formula	symmetry	system	functional	remark	result	measured
Ti2Pt2SiGe	P-4m2	-1.2% uniaxial strain along [100]	r2SCAN	-	min. optical phonon freq. at Γ (imag. as negative) 114.4 cm^-1	-
ScInO3	R3c	pressurized to 9 GPa	PBEsol	-	orientationally averaged effective hole mass (harmonic average) 1.852 m₀	-
KYAg10	P6/mmm	uniaxial strain ∥ [1-100]: -0.8%	PBEsol	-	mean atomic volume 20.2 Å^3/atom	-
Pb2TiSnO6	P4mm	-	SCAN	-	CBM effective mass 0.83 m₀	-
W2C	P-31m	-1.5% biaxial strain in the (0001) plane	PET-OMAD-S (machine-learned potential)	-	elastic strain energy 5.703 meV per atom; average in-plane normal stress (+ tensile, − compressive) -4.910 GPa	-
MoHfC2	P-3m1	cell parameters taken from MoCrC2	LDA	-	electronic DOS in a window of about ±0.2 eV centered on the Fermi energy 0.602 states/eV per atom; mean Fermi velocity ⟨v_F⟩ 3.587 10⁵ m/s	-
Hf2Zr3Ti3N8	P2/m	-	SevenNet-l3i5 (machine-learned potential)	without LO-TO splitting	ω_max(Γ) 552 cm^-1	-
MnPtPd2Co4	Pmmm	-	MACE-MPA-0 (machine-learned potential)	-	mean atomic volume 13.2 Å^3/atom	-
Mn9CdZn2O16	C2	-	r2SCAN	-	magnetization M 0.18 μB per atom	-
3R-ScAgO2	-	-	optB88-vdW	-	isotropic shear modulus μ (Hill approximation) 35.01 GPa; Young's modulus E in the Hill approximation 96.35 GPa; C11 207.7 GPa; C12 66.60 GPa; C13 78.03 GPa	-
rock-salt lithium iodide	-	-	LDA	-	computed E_gap 4.29 eV	band gap 6.1 eV (NaCl structure)
InGaNAs	P3m1	biaxially strained by +2.4% in the (0001) plane	PET-MAD-S 1.6 (machine-learned potential)	-	elastic strain energy 6.372 meV per atom; average in-plane normal stress (+ tensile, − compressive) 2.280 GPa	-
Hf3Si3N8	R-3m	-	PBEsol	-	computed min. direct gap 1.788 eV	-
tin selenide	-	freestanding sheet	LDA	-	ionisation energy 4.41 eV	-
Y4Bi3Sb	Pm-3m	shear strain of +3% between the [110] and [001] directions	r2SCAN	-	shearing stress 0.578 GPa	-
zinc telluride	P63mc	pressurized to 4 GPa	PBEsol	-	length of lattice vector a 4.192 angstrom; unit-cell edge length c 20.59 angstrom; ρ 6.137 g/cm3; mean nearest-neighbour (NN) spacing 2.567 angstrom; smallest first-neighbour distance of zinc 2.565 angstrom; longest Zn–neighbour distance in the first coordination sphere 2.576 angstrom	ZnTe (F-43m) at ambient pressure: density 5.636 g/cm³ (300 K)
Ga2AlP2Sb	Imm2	-	revPBE	-	orientationally averaged effective hole mass (harmonic average) 0.200 m₀	-
ScInN2	R-3m	-	WC	-	computed min. direct gap 1.337 eV	-
barium monogermanide	Cmcm	uniaxial strain ∥ [100]: +1%	PBE	-	mean atomic volume 34.0 Å^3/atom	unstrained BaGe (Cmcm): volume 32.45 Å³/atom (diffraction)
Na2Li2OSe	R3m	-	MACE-MPA-0 (machine-learned potential)	-	min. optical phonon freq. at Γ (imag. as negative) -74.14 cm^-1	-
BaZnOS	Cmcm	-2% uniaxial strain along [100]	PBEsol	-	elastic strain energy 2.776 meV per atom; uniaxial stress (tension positive) -2.216 GPa	-
InAlN2	P3m1	-	PBE	doubtful	mean electronic dielectric constant ε_∞ 6.505; long-wavelength refractive index n_∞ averaged over polarisation directions 2.550	-
InNa3Se2	Pmmm	pressurized to 1 GPa	WC	doubtful: the k-mesh, or the interpolation on it, may be too coarse	mean atomic volume 29.7 Å^3/atom	-
CuPt-ordered InGaSb2	-	-	CHGNet 0.3.0 (machine-learned potential)	-	min. optical phonon freq. at Γ (imag. as negative) 25.18 cm^-1	-
W3Ge2Si4	Cm	pressurized to 4 GPa	r2SCAN	-	longest Si–neighbour distance in the first coordination sphere 2.690 angstrom; (V − V_0)/V_0 -1.758 %	-
SnWO5	Cc	pressurized to 2 GPa	r2SCAN	-	longest Sn–neighbour distance in the first coordination sphere 2.229 angstrom; (V − V_0)/V_0 -1.694 %	-
Ti2HfO5	Cm	-	r2SCAN	-	electronic DOS in a window of about ±0.4 eV centered on the Fermi energy 0.332 states/eV per atom	-
B2 LuAu	-	-	PET-MAD-S 1.6 (machine-learned potential)	-	longitudinal sound velocity v_l (polycrystalline) 3.060 km s⁻¹; polycrystalline transverse sound velocity 1.455 km s⁻¹; Debye temperature from elastic wave velocities 175.7 K	-
Ga7N2P3As2	Imm2	-	PET-OMat-S (machine-learned potential)	-	isotropic shear modulus μ (Hill approximation) 52.29 GPa; Young's modulus E in the Hill approximation 129.8 GPa; Poisson's ratio (Voigt–Reuss–Hill average) 0.241; hardness (Vickers, empirical estimate) 7.896 GPa; longitudinal sound velocity v_l (polycrystalline) 5.638 km s⁻¹; polycrystalline transverse sound velocity 3.292 km s⁻¹	-
ferruccite (sodium tetrafluoroborate)	-	shear strain of +3.6% between the [010] and [001] directions	PBEsol	doubtful	orientationally averaged effective hole mass (harmonic average) 6.915 m₀	-
HfWO5	C2	(100) biaxial strain, ε_∥ = +3.6%, ε_⊥ = 0	r2SCAN	-	computed min. direct gap 2.622 eV	-
ZnBi2SnO6	R3	+1% uniaxial strain along [11-20]	PBEsol	-	unit-cell edge length c 14.19 angstrom; ρ 8.644 g/cm3; mean nearest-neighbour (NN) spacing 2.090 angstrom; smallest first-neighbour distance of oxygen 2.029 angstrom; longest O–neighbour distance in the first coordination sphere 2.510 angstrom; avg. transverse strain ε_T -0.394 %	-